DFT results

PBE+D3(BJ) run on In2Ga2SSe3 in P3m1 finished: lattice constant a = 3.853 Å, lattice parameter c = 16.24 Å
PBE+D3(BJ) run on TaWMo2Se8 in P-6m2, point defect Sb_Mo, 16.7% Sb finished: lattice constant a = 3.362 Å, lattice parameter c = 25.27 Å, average distance from the dopant site to its 6 nearest neighbors = 2.737 Å, volumetric strain based on volume per atom = 2.410 %
PBEsol run on CsFe2As2 in I4/mmm finished: lattice constant a = 3.706 Å, lattice parameter c = 15.24 Å, crystal density = 6.259 g/cm3, mean nearest-neighbor separation = 2.571 Å, minimum interatomic distance = 2.325 Å [experiment: a = 3.902, c = 15.14 Å (tetragonal ThCr2Si2 type, single crystal, 300 K, four-circle X-ray diffraction)]
PBEsol run on GeSi2N4 in Pm, point defect Ce_Si (site 1 of 4), 1 in 12 finished: lattice constant a = 7.836 Å, b-axis length = 3.018 Å, lattice parameter c = 7.800 Å, average distance from the dopant site to its 4 nearest neighbors = 2.150 Å, volumetric strain based on volume per atom = 3.949 %
r2SCAN run on Si8CGe7 in Amm2, Sb substituting for Ge (site 2 of 4), 7.14% Sb finished: lattice constant a = 3.877 Å, b-axis length = 15.27 Å, lattice parameter c = 10.77 Å, average distance from the dopant site to its 4 nearest neighbors = 2.550 Å, volumetric strain based on volume per atom = 1.424 %
r2SCAN run on ScGaAl2P4 in P4/mmm finished: lattice constant a = 3.642 Å, lattice parameter c = 10.28 Å, crystal density = 3.564 g/cm3, mean nearest-neighbor separation = 2.524 Å, minimum interatomic distance = 2.476 Å
PBEsol run on Cd3ZnS2Se2 in Pm, In substituting for Cd (site 3 of 3), under +1.2% of biaxial strain in the (001) plane (on the ordered crystal's own axes), 8.33% In finished: lattice constant a = 7.156 Å, b-axis length = 4.178 Å, lattice parameter c = 7.241 Å, average distance from the dopant site to its 4 nearest neighbors = 2.625 Å, volumetric strain based on volume per atom = 0.472 %
PBE+D3(BJ) run on WSSe in P-6m2 finished: lattice constant a = 3.215 Å, lattice parameter c = 24.94 Å
PBE run on CuInAl in Amm2, point defect Hg_In (next to 9 Al, 4 Cu and 2 In), 8.33% Hg finished: lattice constant a = 9.122 Å, b-axis length = 5.110 Å, lattice parameter c = 9.056 Å, average distance from the dopant site to its 15 nearest neighbors = 3.080 Å, volumetric strain based on volume per atom = 0.075 %
PBE run on Ti2HfMoC4 in P2/m finished: lattice constant a = 5.396 Å, b-axis length = 3.121 Å, lattice parameter c = 5.414 Å
PBE+D3(BJ) run on VS2 in P63/mmc finished: lattice constant a = 3.136 Å, lattice parameter c = 11.55 Å, crystal density = 3.885 g/cm3, mean nearest-neighbor separation = 2.338 Å, average spacing between adjacent layers = 5.774 Å
PBE run on Nb2MnSi6 in C222 finished: lattice constant a = 4.628 Å, b-axis length = 8.215 Å, lattice parameter c = 6.531 Å, crystal density = 5.474 g/cm3, mean nearest-neighbor separation = 2.520 Å, minimum interatomic distance = 2.508 Å
PBE+D3(BJ) run on 2H-tungsten diselenide in P6_3/mmc, point defect S_Se, 1 in 16 finished: lattice constant a = 3.269 Å, lattice parameter c = 12.75 Å, average distance from the dopant site to its 3 nearest neighbors = 2.412 Å, volumetric strain based on volume per atom = -0.705 %
PBE run on Ca6N2SbAs in Fm-3m finished: lattice constant a = 9.633 Å
PBEsol run on SnGe4Si in C2 finished: lattice constant a = 8.478 Å, b-axis length = 8.497 Å, lattice parameter c = 7.177 Å
PBE+D3(BJ) run on PdTa2N3Br3 in Cm finished: lattice constant a = 12.25 Å, b-axis length = 3.220 Å, lattice parameter c = 8.901 Å, crystal density = 7.564 g/cm3, mean nearest-neighbor separation = 2.144 Å, angle β between the conventional lattice vectors a and c = 110.4 deg
PBEsol run on CoPd2Ni in Pmm2 finished: lattice constant a = 2.637 Å, b-axis length = 3.605 Å, lattice parameter c = 5.335 Å, crystal density = 10.82 g/cm3, mean nearest-neighbor separation = 2.504 Å, minimum interatomic distance = 2.500 Å
r2SCAN run on Zr3CN in R-3 finished: lattice constant a = 5.697 Å, lattice parameter c = 15.97 Å
PBEsol run on iron monoaluminide, (110) film, about 8 Å thick finished: lattice constant a = 2.845 Å, b-axis length = 4.024 Å, mean nearest-neighbor separation = 2.475 Å, vertical distance between the top and bottom atoms = 6.533 Å
PBE run on willemite-II silicon nitride in I-43d, point defect O_N, 12.5% O finished: lattice constant a = 6.529 Å, average distance from the dopant site to its 3 nearest neighbors = 1.828 Å, volumetric strain based on volume per atom = 1.886 %
PBE run on SnSiGe2 in Pm finished: lattice constant a = 7.252 Å, b-axis length = 4.167 Å, lattice parameter c = 10.19 Å
PBE run on GaAlP2 in P-4m2 finished: lattice constant a = 3.896 Å, lattice parameter c = 5.504 Å, crystal density = 3.153 g/cm3, mean nearest-neighbor separation = 2.383 Å, mean P–neighbor distance (4 nearest neighbors) = 2.385 Å
PBE run on platinum ditelluride in P-3m1 finished: lattice constant a = 4.082 Å, lattice parameter c = 5.335 Å, crystal density = 9.715 g/cm3, mean nearest-neighbor separation = 2.721 Å, minimum interatomic distance = 2.721 Å [experiment: a = 4.018, c = 5.212 Å (CdI2 type), density = 10.16 g/cm³ (moncheite)]
r2SCAN run on Pt3NiSi4 in P2_1/m, point defect Cu_Si (next to 1 Ni, 5 Pt and 2 Si), 6.25% Cu finished: lattice constant a = 5.462 Å, b-axis length = 3.496 Å, lattice parameter c = 11.90 Å, average distance from the dopant site to its 8 nearest neighbors = 2.586 Å, volumetric strain based on volume per atom = -0.611 %
r2SCAN run on In2Ga4As5Sb in P3m1 finished: lattice constant a = 4.161 Å, lattice parameter c = 20.55 Å
PBE run on InAl4P3As2 in R3m finished: lattice constant a = 4.018 Å, lattice parameter c = 49.27 Å, crystal density = 3.365 g/cm3, mean nearest-neighbor separation = 2.426 Å, minimum interatomic distance = 2.367 Å
PBE run on tetragonal lead titanate in P4mm, point defect N_O (1-fold site), under +0.5% of biaxial strain in the (001) plane, 5.56% N finished: lattice constant a = 3.861 Å, lattice parameter c = 4.684 Å, mean shortest interatomic distance from the doping site = 1.823 Å, volumetric strain based on volume per atom = -0.826 %
PBE+D3(BJ) run on HfZrBr8 in P2 finished: lattice constant a = 6.528 Å, b-axis length = 7.811 Å, lattice parameter c = 6.684 Å
r²SCAN+D3(BJ) run on mercurous sulfate in P2/c finished: lattice constant a = 6.336 Å, b-axis length = 4.394 Å, lattice parameter c = 8.363 Å [experiment: a = 6.277, b = 4.429, c = 8.36 Å (single crystal, 295 K, single-crystal X-ray diffraction, on the paper's own axes)]
PBEsol run on ZnS in Cm, Li substituting for Zn (site 5 of 5), 1 in 15 finished: lattice constant a = 6.562 Å, b-axis length = 3.784 Å, lattice parameter c = 15.64 Å, average distance from the dopant site to its 4 nearest neighbors = 2.355 Å, volumetric strain based on volume per atom = -0.123 %
PBE run on KNaLi2Se2 in P4mm finished: lattice constant a = 4.370 Å, lattice parameter c = 7.224 Å
PBEsol run on Sr5Si2Se in P4/mmm, point defect La_Sr (4-fold site), 5% La finished: lattice constant a = 4.645 Å, lattice parameter c = 11.95 Å, average distance from the dopant site to its 4 nearest neighbors = 3.149 Å, volumetric strain based on volume per atom = -1.006 %